Simulation summary

crystal	space group	case	functional	result	lab value
AlCuGa	-	slab cut parallel to the (110) plane, about 8 Å thick, with In for the outermost Al	LDA	density of states N(E) averaged over approximately EF ± 0.2 eV 0.435 states/eV per atom	-
bismuth(V) fluoride (BiF₅)	#87	-	SevenNet-0+D3(BJ) (machine-learned potential)	volume 15.9 Å³ per atom	volume = 15.26 Å³/atom (diffraction)